Simulation summary

r²SCAN+rVV10 predicts that Ti$_{2}$Se$_{3}$ [R$\bar{3}$m, no. 166] (-1% uniaxial strain along [11-20]) has a c of 27.16 Å, a theoretical density of 5.411 g/cc, a mean nearest-neighbour distance of 2.554 Å, a shortest Ti–X distance (X in the first shell) of 2.544 Å, a first-shell Ti bond distance (max.) of 2.600 Å and an average transverse strain of 0.259 %.
DFT (r2SCAN) gives VRh [Cmmm, no. 65] (-3% biaxial strain in the (001) plane) a unit-cell edge length a of 5.566 Å, a b-axis lattice constant of 6.500 Å, a c of 2.872 Å, a theoretical density of 9.835 g/cc, a mean nearest-neighbour distance of 2.440 Å and a shortest Rh–X distance (X in the first shell) of 2.595 Å.
DD-r²SCANH predicts that C$_{8}$H$_{2}$Cl$_{4}$O$_{4}$ [C2/m, no. 12] (at 4.5 GPa) has a computed E$_{g}$^dir of 5.501 eV.
DFT (r2SCAN) predicts that Pt$_{2}$B [P6$_{3}$/mmc, no. 194] has an electronic density of states near the Fermi level (within about 0.2 eV) of 0.537 states/eV per atom.
Stillinger-Weber (force field) gives CdHgZn$_{2}$S$_{4}$ [I$\bar{4}$2m, no. 121] (-2% uniaxial strain along [001]) a volume per atom of 22.1 Å3/atom.
When C5H9NO6S (P-1) is measured, the volume is 10.08 Å³/atom (295 K, diffraction). r²SCAN+D3(BJ) gives C$_{5}$H$_{9}$NO$_{6}$S [P$\bar{1}$, no. 2] a volume per atom of 9.4 Å3/atom.
DFT (PBEsol) gives MgFeO$_{2}$ [P4/mmm, no. 123] a volume per atom of 9.6 Å3/atom.
LAK gives VSi4C5 [R3m] (on the lattice of HfSi4C5) a total magnetic moment per atom of 0.10 μ_B/atom.
hybrid DFT (HSE06) gives Ca$_{2}$Ta$_{2}$O$_{7}$ [Fd$\bar{3}$m, no. 227] (+1% biaxial strain in the (001) plane) a computed band gap of 3.73 eV.
hybrid DFT (HSE06) gives Ru3Pt2PdNi6 [Pmm2] (on the lattice of Fe3Pt2PdNi6) an electronic density of states near the Fermi level (within about 0.4 eV) of 0.942 states/eV per atom.
DFT (r2SCAN) gives HfZr$_{2}$Pd$_{4}$As$_{4}$ [Pm, no. 6] (+2.25% uniaxial strain along [001], other dimensions held) a mean nearest-neighbour distance of 2.593 Å, a shortest Hf–X distance (X in the first shell) of 2.755 Å and a first-shell Hf bond distance (max.) of 3.246 Å.
AM05 gives SrPdAl3 [I4mm] an enthalpy of formation of -0.51 eV/atom.
DFT (r2SCAN) predicts that WSi [P4/nmm, no. 129] has an electronic density of states near the Fermi level (within about 0.2 eV) of 0.229 states/eV per atom, an average v$_{F}$ of 5.005 10⁵ m/s, a Hill shear modulus of 175.7 GPa, an aggregate Young's modulus Y (VRH) of 428.8 GPa, a stiffness matrix element C11 of 398.9 GPa and a stiffness matrix element C12 of 172.2 GPa.
Measurements on CdS (F-43m) find a volume of 24.81 Å³/atom (diffraction). SevenNet-0 (machine-learned potential) predicts that rock-salt CdS [Fm$\bar{3}$m, no. 225] has a volume per atom of 20.9 Å3/atom.
DFT (LDA) gives AgGaSe$_{2}$ [R$\bar{3}$m, no. 166] an electronic density of states near the Fermi level (within about 0.2 eV) of 0.074 states/eV per atom, a stiffness matrix element C11 of 81.89 GPa, a stiffness matrix element C12 of 33.56 GPa, a stiffness matrix element C13 of 38.08 GPa, a stiffness matrix element C33 of 236.3 GPa and a stiffness matrix element C44 of 0.45 GPa.
DD-r²SCANH predicts that BiGaSO$_{6}$ [P312, no. 149] has a computed E$_{g}$^dir of 4.479 eV.
DFT (PBEsol) gives Ti3ZrBi2P2 [P-6m2] (at 2.5 GPa) a volume per atom of 18.6 Å3/atom.
rev-vdW-DF2 gives 3R-TaS$_{2}$ (+0.5% uniaxial strain along [1-100]) an electronic density of states near the Fermi level (within about 0.2 eV) of 0.784 states/eV per atom, an average v$_{F}$ of 2.594 10⁵ m/s, an E(ε) − E(0) of 0.242 meV per atom and an axial stress under uniaxial loading (tensile positive) of 0.865 GPa.
hybrid DFT (HSE06) predicts that Mn$_{6}$SiGeC$_{2}$ [I$\bar{4}$2m, no. 121] (+1% biaxial strain in the (001) plane) (remark: doubtful: it relaxed to a cell whose proportions differ from the given one's by over 8%) has an electronic density of states near the Fermi level (within about 0.2 eV) of 0.327 states/eV per atom, a spin polarisation in the vicinity of the Fermi level of -40.22 %, a largest single-site spin moment (m$_{max}$) of 3.857 μB, an E(ε) − E(0) of 2.038 meV per atom and a direction-averaged in-plane stress σ$_{ip}$ (positive for tension) of 2.153 GPa.
optB88-vdW gives LaMnTiPb$_{2}$ [I$\bar{4}$m2, no. 119] (remark: not the ground state; doubtful) an electronic density of states near the Fermi level (within about 0.2 eV) of 0.880 states/eV per atom, a spin polarisation in the vicinity of the Fermi level of -17.59 % and a largest single-site spin moment (m$_{max}$) of 3.209 μB.
DFT (PBEsol) gives Mn$_{2}$CoInN [P4/mmm, no. 123] (+2% biaxial strain in the (001) plane) a unit-cell edge length a of 3.859 Å, a c of 3.848 Å, a theoretical density of 8.625 g/cc, a mean nearest-neighbour distance of 2.086 Å, a shortest Mn–X distance (X in the first shell) of 1.929 Å and a first-shell Mn bond distance (max.) of 1.929 Å.
WC+SOC predicts that Nb$_{4}$Ta$_{3}$Mo$_{2}$ [P$\bar{3}$m1, no. 164] (remark: doubtful) has an electronic density of states near the Fermi level (within about 0.2 eV) of 1.050 states/eV per atom.
WC predicts that HfNiGa [P-62m] (+1% uniaxial strain along [0001]) has an electronic density of states near the Fermi level (within about 0.2 eV) of 0.350 states/eV per atom.
DFT (r2SCAN) predicts that MgTiAg$_{4}$ [Cmmm, no. 65] has a unit-cell edge length a of 4.806 Å, a b-axis lattice constant of 8.849 Å, a c of 4.827 Å, a theoretical density of 8.147 g/cc, a mean nearest-neighbour distance of 2.808 Å and a shortest Ag–X distance (X in the first shell) of 2.803 Å.